We ran PET-OMAD-S (machine-learned potential) on nickel beryllide (NiBe) in Pm-3m, #221 and found that its longitudinal acoustic velocity (polycrystalline average) is 6.711 km s⁻¹, its polycrystalline transverse sound velocity is 3.643 km s⁻¹ and its Debye characteristic temperature from elastic data is 589.9 K.
We ran EAM (force field) on Al₂CuCo in Fm-3m, #225 and found that its longitudinal acoustic velocity (polycrystalline average) is 4.456 km s⁻¹, its polycrystalline transverse sound velocity is 1.972 km s⁻¹ and its Debye characteristic temperature from elastic data is 279.4 K.
When antifluorite diberyllium carbide (ε_[111] = +1.6%, uniaxial) is calculated with DFT (PBEsol), the longitudinal acoustic velocity (polycrystalline average) is 14.34 km s⁻¹, the polycrystalline transverse sound velocity is 9.691 km s⁻¹ and the Debye characteristic temperature from elastic data is 1666 K.
We ran PET-OMAD-S (machine-learned potential) on half-Heusler yttrium platinum antimonide and found that its longitudinal acoustic velocity (polycrystalline average) is 4.248 km s⁻¹, its polycrystalline transverse sound velocity is 2.329 km s⁻¹ and its Debye characteristic temperature from elastic data is 270.9 K. Measurements on it find a longitudinal speed of sound of 4.409 km/s (polycrystal, 92.4% dense, ultrasonic pulse echo), a transverse speed of sound of 2.512 km/s (polycrystal, 92.4% dense, ultrasonic pulse echo) and a Debye temperature of 283 K (polycrystal, 92.4% dense, from elastic constants, from ultrasonic pulse-echo speeds of sound).
When antiperovskite PbSr₃O is calculated with PET-OMAD-S (machine-learned potential), the longitudinal acoustic velocity (polycrystalline average) is 3.910 km s⁻¹, the polycrystalline transverse sound velocity is 2.458 km s⁻¹ and the Debye characteristic temperature from elastic data is 269.2 K.
We ran DFT (PBEsol) on Li₈TeS₃ in Pm-3m, #221 and found that its longitudinal acoustic velocity (polycrystalline average) is 5.688 km s⁻¹, its polycrystalline transverse sound velocity is 3.495 km s⁻¹ and its Debye characteristic temperature from elastic data is 448.4 K.
We ran PET-OMAD-S (machine-learned potential) on rock-salt lithium chloride and found that its longitudinal acoustic velocity (polycrystalline average) is 5.484 km s⁻¹, its polycrystalline transverse sound velocity is 3.283 km s⁻¹ and its Debye characteristic temperature from elastic data is 427.1 K. Measurements on it find a longitudinal speed of sound of 5.17 km/s (rock salt, 300 K, Hill average of single-crystal constants, ultrasonic pulse), a transverse speed of sound of 3.058 km/s (298 K) and a Debye temperature of 420 K (from measurements near half the Debye temperature).
When WRuSi in F-43m is calculated with MACE-MPA-0 (machine-learned potential), the longitudinal acoustic velocity (polycrystalline average) is 6.003 km s⁻¹, the polycrystalline transverse sound velocity is 2.757 km s⁻¹ and the Debye characteristic temperature from elastic data is 361.8 K.